Calculated properties

TaV5Sn6 in Immm / DFT (r2SCAN) / density of states within about 0.4 eV of the Fermi energy 0.674 states/eV per atom / frequency of the highest optical mode at Γ in the computed cell 310.4 cm⁻¹ / alloy formation enthalpy from the P6/mmm parent compounds VSn and TaSn 13.44 meV/atom
TaPtGa in F-43m / DFT (r2SCAN) / ΔEf -0.7 eV per atom
tetragonal Nb2TaC2 in P4/mbm, tetragonal / DFT (r2SCAN) / ρ 10.70 g/cm3 / mean distance to the closest neighbouring atom 2.305 angstrom / cell length a 6.175 angstrom / lattice constant c 3.180 angstrom / average distance d_avg from Nb to the 4 nearest atoms 2.393 angstrom / average distance d_avg from Ta to the 4 nearest atoms 2.337 angstrom
NbW2MoSi8 in Cmmm / DFT (PBEsol) / K0 216 GPa
SrSe3 in P-421m, on the lattice of SrS3 / GW (G₀W₀@HSE06) / calculated Eg 2.2 eV
hexagonal MoO3 (molybdenum(VI) oxide) in P63, hexagonal, +2.4% (10-10) biaxial strain, out-of-plane dimension fixed / hybrid DFT (HSE06) / calculated minimum direct band gap 3.841 eV; vs measured: MoO3 (orthorhombic alpha-MoO3, Pnma): smallest direct gap = 3.2 eV (nanostructure, diffuse reflectance spectroscopy)
In2ZrF6 in P-3m1 / r²SCAN+rVV10 (remark: doubtful) / lattice constant c 4.894 angstrom
Au3VTe4 in P-43m, on the lattice of Ag3VTe4 / hybrid DFT (HSE06) / lowest optical phonon frequency at Γ (imaginary shown as negative) 35.85 cm⁻¹
Ta6CN5 in Amm2 / PET-MAD-S 1.6 (machine-learned potential) / lowest optical phonon frequency at Γ (imaginary shown as negative) 143.7 cm⁻¹
rhombohedral AgTaTiC in R3m, rhombohedral / PET-MAD-S 1.6 (machine-learned potential) / C44 23.96 GPa / Poisson's ratio from the Hill-averaged bulk and shear moduli 0.358 / aggregate compressional wave velocity VP 4.645 km/s / polycrystalline transverse sound velocity 2.182 km/s / elastic-constant Debye temperature TD 300.6 K
MgB2GeN4 in I-42m / DFT (PBEsol) (remark: without LO-TO splitting) / highest-frequency Γ mode without LO–TO splitting 924 cm⁻¹
rhombohedral MoZrS4 in R3m, rhombohedral / optB88-vdW / ΔEf -1.3 eV per atom
SbBr3 in P-1 / SevenNet-l3i5+D3(BJ) (machine-learned potential) (remark: without LO-TO splitting) / highest-frequency Γ mode without LO–TO splitting 175 cm⁻¹
trigonal Pt9TiHf2 in P-3m1, trigonal, -1.5% (0001) biaxial strain / DFT (PBEsol) / lowest optical phonon frequency at Γ (imaginary shown as negative) 75.16 cm⁻¹
rhombohedral ordered HgSe0.4Te0.6 in R3m, rhombohedral / DFT (r2SCAN) / ρ 7.750 g/cm3 / mean distance to the closest neighbouring atom 2.755 angstrom / cell length a 4.542 angstrom / lattice constant c 55.53 angstrom / average Hg-site bond length (4 nearest neighbors) 2.782 angstrom
trigonal ordered Mg0.25Cd0.75Se in P3m1, trigonal / GW (G₀W₀@r²SCAN) / calculated Eg 2.1 eV
trigonal ordered Cd0.75Zn0.25S in P3m1, trigonal / evGW0@r²SCAN / calculated minimum direct band gap 2.436 eV
CaY2InC in P4/mmm / SevenNet-0 (machine-learned potential) / polycrystalline shear modulus in the Voigt-Reuss-Hill approximation 34.59 GPa / Young's modulus (Voigt–Reuss–Hill average) 88.35 GPa / C11 136.4 GPa / C12 51.76 GPa / C13 36.04 GPa / C33 90.75 GPa
tetragonal ordered Hf1.5Zr0.5ZnIn in I4mm, tetragonal / DFT (r2SCAN) / ρ 10.43 g/cm3 / mean distance to the closest neighbouring atom 2.919 angstrom / cell length a 4.321 angstrom / lattice constant c 16.84 angstrom / average distance d_avg from Zr to the 12 nearest atoms 3.037 angstrom / average distance d_avg from Hf to the 12 nearest atoms 3.030 angstrom
cubic CuInYMg in F-43m, cubic, constrained to the MgYAgCu lattice / hybrid DFT (HSE06) / density of states within about 0.2 eV of the Fermi energy 0.287 states/eV per atom / Fermi velocity averaged over the Fermi surface 8.814 10⁵ m/s
orthorhombic GaCuRhCa2 in Imm2, orthorhombic, at 1 GPa / DFT (r2SCAN) / cell length a 4.160 angstrom / length of lattice vector b 8.947 angstrom / lattice constant c 5.431 angstrom / ρ 5.198 g/cm3 / mean distance to the closest neighbouring atom 2.704 angstrom / minimum first-shell coordination distance d_min of Ca 3.030 angstrom
trigonal HfSrAs2O8 in P-3m1, trigonal / PET-OMat-S (machine-learned potential) / K0 65 GPa
tetragonal TaBiSe4 in I41/a, tetragonal / MACE-MPA-0 (machine-learned potential) / cell volume per atom 29 Å³/atom
CsBr in R3m / DFT (r2SCAN) / ρ 3.628 g/cm3 / mean distance to the closest neighbouring atom 3.648 angstrom / cell length a 5.037 angstrom / lattice constant c 26.60 angstrom / smallest separation between any cesium atom and another atom 3.641 angstrom; vs measured: CsBr (CsCl type, Pm-3m): density = 4.44 g/cm³ (293 K)